Computed values

Q: What does vdW-DF2 give for Nb5Ge3 (I4/mcm)?
A: The volume is 18 Å³ per atom.

Task: estimate the PBE result for CsScSe2O6 (Pnma).
Answer: volume 19 Å³ per atom
When CsScSe2O6 (Pnma) is measured, the volume is 17.12 Å³/atom (298 K, diffraction).

Task: estimate the vdW-DF2 result for rhombohedral caesium germanium chloride.
Answer: volume 34 Å³ per atom

Q: What does LDA give for stibnite Sb2S3 (Pnma)?
A: The volume is 23 Å³ per atom.
As measured, it has a volume of 24.37 Å³/atom (diffraction).